We ran DFT-PBEsol on Ge3 N8 Sn3 [#146] and found that its volume per atom is 13 A^3/atom. When NiSnO3 [R-3] is calculated with PBE+U, the volume per atom is 12 A^3/atom. When Ca1 Mg1 O6 Ti2 [#121] is calculated with MACE-MPA-0 (machine-learned potential), the volume per atom is 11 A^3/atom. We ran PET-OMat-S (machine-learned potential) on Br6 Cs2 Pb1 Zn1 [#123] and found that its volume per atom is 38 A^3/atom. When Ag1 Cl5 Li4 [#166] is calculated with PET-MAD-S 1.6 (machine-learned potential), the volume per atom is 18 A^3/atom. When Ga3 N8 Sc2 Y3 [#8] is calculated with PET-OMat-S (machine-learned potential), the volume per atom is 13 A^3/atom. When As1 B2 Sb1 [#160] (under uniaxial strain of -2% in the [0001] direction) is calculated with optB88-vdW, the volume per atom is 16 A^3/atom. We ran DFT-PBEsol on B12 Ba1 Si1 [#123] and found that its volume per atom is 10 A^3/atom. We ran DFT (LDA) on Ge2 P1 Sb1 Te5 [#156] and found that its volume per atom is 26 A^3/atom. We ran DFT-PBEsol on C1 N4 V5 [#166] (+2% equibiaxial strain in (11-20)) and found that its volume per atom is 9 A^3/atom. When anatase TiO2 [I41/amd] (-1% biaxial strain in the (110) plane) is calculated with RPBE, the volume per atom is 12 A^3/atom. In experiments on unstrained TiO2 (I41/amd), the volume is 11.36 Å³/atom (diffraction). When In1 Na1 O1 [#123] is calculated with rev-vdW-DF2, the volume per atom is 17 A^3/atom.